r2SCAN predicts that GdCo₃Ni₂ (#191) has a bulk modulus of 140 GPa.
r2SCAN predicts that VCoNi₂ (#63) has a bulk modulus of 224 GPa.
r2SCAN gives MgSO4·H2O (C2/c) a bulk modulus of 58 GPa. When MgSO4·H2O (C2/c) is measured, the bulk modulus is 48.1 GPa (high-pressure XRD).
r2SCAN predicts that BaGa2Se4 (Cccm) has a bulk modulus of 30 GPa.
r2SCAN gives NbAuAl (#194) a bulk modulus of 170 GPa.
PBE predicts that La₂Zn₁₇ (#166) has a bulk modulus of 76 GPa.
r2SCAN gives SrSn (#63) a bulk modulus of 36 GPa.
r2SCAN gives Zr₃O₄S₂ (#139) a bulk modulus of 199 GPa.
r2SCAN predicts that Cs₂PtC₂ (#164) has a bulk modulus of 37 GPa.
r2SCAN predicts that GdBe₄B (#191) has a bulk modulus of 110 GPa.
PBE gives GdIr₄Sn₂ (#140) a bulk modulus of 148 GPa.
r2SCAN gives W₂CoB (#63) a bulk modulus of 291 GPa.